Calculated properties

According to r2SCAN meta-GGA, HfSiO4 (No. 113) (at 2.5 GPa) has a volume of 9.9 Å³ per atom. As measured, HfSiO4 (I41/amd) at ambient pressure has a volume of 10.73 Å³/atom (diffraction).